Simulation summary

formula, space group, case, method, mean atomic volume [Å^3/atom], lab value
Ge1 Mo2 Si7 W2, #99, -, PET-MAD-S 1.6 (machine-learned potential), 14, -
MgPbPAs, I212121, -, LDA, 27, -
Al1 Ba1 Ga1 Se4, #125, +1.5% biaxial strain in the (001) plane, PBEsol, 29, -
C1 In1 Sc1 Ti2, #123, -, PBEsol, 16, -
Co4 Nb1 V3, #139, -, HSE06, 12, -
Ca3 Se4 Sn1, #123, -, PBEsol, 26, -
Ca2Li2HfSe5, C2/m, -, rev-vdW-DF2, 23, -
B2 V1 W2, #127, -, HISS+SOC, 11, -
Hg1 Te4 Zn3, #38, -, LDA+SOC, 28, -
Zr6AlSn, P4/mmm, -, r²SCAN, 22, -
H2 K1 Rb1, #160, -, SevenNet-0 (machine-learned potential), 26, -
Al1 As2 Ga3 N2, #8, -, PBEsol, 16, -
Ba1 Ni1 Sn3, #107, +2% biaxial strain in the (001) plane, PBEsol, 25, -
LaPdZnGa2, F222, -, r²SCAN, 20, -
Pt1 S1 Se1, #166, -, rVV10, 21, -
Cs2 Mg1 Se6 Y2 Zn1, #38, -, vdW-DF3-opt2, 30, -
alpha-titanium, #194, -, EAM (force field), 18, volume = 17.66 Å³/atom (diffraction)
alpha-boron, -, +2.4% biaxial strain in the (0001) plane, OFR2, 8, unstrained B (R-3m): volume = 7.32 Å³/atom (diffraction)
C3 Mg2 N6 Zn1, #12, at 16 GPa, r²SCAN, 9, -
Al2 In1 N3, #156, +3% uniaxial strain along [0001], PBEsol, 12, -
PbSiGe2, Pmm2, -, GAM, 28, -
S1 Se1 Sn2 Te2, #156, -, rVV10, 29, -
La4 Ni1 Pt3 Si4, #5, -, r2SCAN+rVV10+SOC, 21, -
niobium metal, #70, +1.5% biaxial strain in the (010) plane, EAM (force field), 19, unstrained Nb (Im-3m): volume = 18.56 Å³/atom (diffraction)